Computed values

When tetragonal Bi2O2Se [I4/mmm, no. 139] is calculated with PET-OMAD-S (machine-learned potential), the volume is 18.2 Å³/atom. Experimentally, it has a volume of 18.49 Å³/atom (diffraction).
When trigonal AlGa2N3 [P3m1, no. 156] is calculated with MACE-MPA-0 (machine-learned potential), the volume is 11.3 Å³/atom.
We ran PET-MAD-S 1.6 (machine-learned potential) on orthorhombic RuWO4 [Cmmm, no. 65] and found that its volume is 10.9 Å³/atom.
We ran MACE-MPA-0 (machine-learned potential) on Ba2SnPbZr4O12 [Amm2] and found that its volume is 15.3 Å³/atom.
When Pt is calculated with DFT (PBEsol), the volume is 15.1 Å³/atom. When it is measured, the volume is 15.08 Å³/atom (diffraction).
When CaNi2As2 [I4/mmm] is calculated with DFT (PBE), the volume is 16.9 Å³/atom.
We ran DFT (PBE) on Os4GeSn3 [R3] and found that its volume is 17.5 Å³/atom.
We ran PET-MAD-S 1.6 (machine-learned potential) on orthorhombic MoWO4 [Cmmm, no. 65] and found that its volume is 11.0 Å³/atom.
We ran DFT (PBEsol) on monoclinic PbSnSi4C5Ge [Cm, no. 8] and found that its volume is 13.8 Å³/atom.
We ran MACE-MPA-0 (machine-learned potential) on orthorhombic ZnMgSiO4 [Imma, no. 74] and found that its volume is 9.9 Å³/atom.
We ran r2SCAN meta-GGA on Cs2PtI6 [Fm-3m] and found that its volume is 43.0 Å³/atom. As measured, Cs2PtI6 (Fm-3m) has a volume of 40.73 Å³/atom (diffraction).
When monoclinic InAl5P4As2 [Cm, no. 8] is calculated with DFT (PBE), the volume is 22.7 Å³/atom.
We ran SevenNet-0 (machine-learned potential) on Rh2O3(II)-type Ga2O3 and found that its volume is 9.8 Å³/atom. In experiments on Ga2O3 (C2/m), the volume is 10.44 Å³/atom (273 K, diffraction).
When corundum-type Ti2O3 [R-3c] is calculated with DFT (PBE), the volume is 10.6 Å³/atom. Experiment gives it a volume of 10.53 Å³/atom (diffraction).
When CoNi2Si6 [Immm] is calculated with MACE-MPA-0 (machine-learned potential), the volume is 13.2 Å³/atom.
We ran SevenNet-l3i5+D3(BJ) (machine-learned potential) on monoclinic Ti3HfO8 [C2/m, no. 12] and found that its volume is 11.0 Å³/atom.